Computed values

1. Na4Al3Si3O12(OH) (space group R3c): r²SCAN+rVV10 crystallographic density Dx 2.36 g/cm^3, E_hull (compound itself excluded from the hull) 13 meV per atom, E_coh 5.71 eV/atom
2. MoMnB2 (space group Pmmn): r²SCAN area-weighted mean surface energy from the Wulff construction 2.61 J/m^2, flatness of the equilibrium crystal shape 1.13, Wulff shape elongation 1.03, sphericity of the Wulff shape 0.91, E_f of a 5 nm nanoparticle -0.286 eV/atom
3. PtS (space group P42/m), Vac_S^{0} center: HSE06 vacancy-induced change in total magnetic moment 0.00 Bohr magnetons
4. tetragonal ZrOS (space group P4/nmm), gap: HSE06, wavelength: 589, thickness: 500: r²SCAN with independent particles and HSE06's gap, where absorption reaches 1 per μm (remark: 0.81 eV above the gap) photon energy at which the absorption coefficient reaches 1 μm⁻¹ 2.42 eV
5. orthorhombic perovskite NdLuO3: HSE06 (remark: 4f levels left out) theoretical direct band gap 6.17 eV
6. Bi2SnTe4 (space group R-3m): HSE06 theoretical direct band gap 0.79 eV, theoretical band-gap energy (incl. SOC) 0.00 eV
7. V3C (space group P6322), (11-22) facet: r²SCAN surface energy σ 2.93 J/m^2
8. Th2Se5 (space group Pbcn), Br_Se center: a hydrogen-like model (on r²SCAN's band mass) (remark: a hydrogen-like estimate) donor transition level of the dopant below the conduction-band minimum 0.00 eV, depth of the deepest CTL from the closest band edge 0.00 eV
9. Y3AlO6 (space group R-3): HSE06 total magnetic moment per atom 0.00 Bohr magnetons per atom
10. MgRuB (space group Fddd): r²SCAN+rVV10 bulk modulus B0 171 GPa
11. BaZn2(PO4)2 (space group P21/c): r²SCAN modulus of elasticity in shear 23 GPa, Young's modulus 62 GPa
12. Rb2Te5 (space group C2/m): HSE06+D3 total magnetic moment per atom 0.00 Bohr magnetons per atom
13. AgAlS2 (space group P3m1): HSE06 theoretical direct band gap 2.94 eV; vs observed: AgAlS2 (I-42d): band gap 3.13 eV (single crystal, room-temperature gap)
14. Au4Sb2O5 (space group Pnna): HSE06 volume per atom 17.1 Å³ per atom
15. L12 Pt3Pb (space group Pm-3m): r²SCAN ΔHf -0.12 eV/atom
16. Al16GeSi7Se8 (space group I-4): r²SCANh total magnetic moment per atom 0.00 Bohr magnetons per atom
17. LiScGeO4 (space group Pnma): r²SCAN ΔHf -2.69 eV/atom
18. In6WO12 (space group R-3): G0W0@r²SCAN theoretical Eg (G0W0) 3.86 eV
19. HgO2 (space group C2/m), (1 1 -1) facet: r²SCAN surface energy σ 0.19 J/m^2
20. Fe4Ir (space group I4/m), (3 2 1) facet: r²SCAN surface energy σ 2.78 J/m^2
21. NiRh3Zn4 (space group P4/mmm): r²SCAN volume per atom 12.9 Å³ per atom
22. Hf7Sn8OsF48 (space group I4/mmm): r²SCAN0 ΔHf -3.28 eV/atom
23. Sr2CaWO6 (space group I4/m): HSE06 theoretical bandgap 4.60 eV; vs observed: Sr2CaWO6 (double perovskite, P21/c): band gap 3.51 eV (powder, optical gap quoted from earlier work)
24. Sr2ErBiO6 (space group P21/c): HSE06 (remark: 4f levels left out) theoretical bandgap 3.97 eV
25. wurtsalt ZnZrN2: r²SCANh theoretical bandgap 3.18 eV
26. AuP (space group Imma), (1 2 1) facet: the study of adsorption in HSE06 (starting from r²SCAN's structures) Ead of O using HSE06 0.89 eV, Ead of S using HSE06 0.04 eV, oxygen adsorption energy minus sulfur adsorption energy with the HSE06 hybrid functional 0.85 eV
27. Ca8HgZnFe6Si16O48 (space group C2), gap: HSE06, wavelength: 589, thickness: 500: r²SCAN+U with independent particles and HSE06's gap, where absorption reaches 1 per μm (remark: 1.52 eV above the gap) photon energy at which the absorption coefficient reaches 1 μm⁻¹ 4.36 eV
28. Pb7BeSn24Te32 (space group R3m): HSEsol crystallographic density Dx 6.88 g/cm^3, E_hull (compound itself excluded from the hull) 18 meV per atom
29. post-spinel NaRu2O4: r²SCAN total magnetic moment per atom 0.00 Bohr magnetons per atom
30. CsTmZnSe3 (space group Cmcm): the study of doping limits (r²SCAN+rVV10, against HSE06's band edges) n-type dopability limit below the conduction-band minimum (CBM) 0.61 eV, VBM-referenced Fermi energy at the hole-doping limit -0.33 eV, larger of the n-type and p-type doping limits 0.61 eV
31. Ti7VN8 (space group Fm-3m), (1 0 0) facet: r²SCAN surface energy σ 1.48 J/m^2
32. Li5GeP3 (space group C2/c), (1 0 0) facet: the study of adsorption in HSE06 (starting from r²SCAN's structures) Ead of S using HSE06 -0.58 eV